Calculated properties

compound & space group & case & method & remark & result & measured \\
\hline
Ba2ZrRuO6 & P4/mmm & Cs substituting for Ba, 1 in 8 & r2SCAN+rVV10 & doubtful: it includes the strain energy of another functional's geometry & ΔE_sub 3.87 eV & - \\
zinc-blende GaP & F-43m, #216 & - & PET-MAD-S 1.6 (machine-learned potential) & - & mean atomic volume 20.2 Å³/atom & volume = 20.24 Å³/atom (diffraction) \\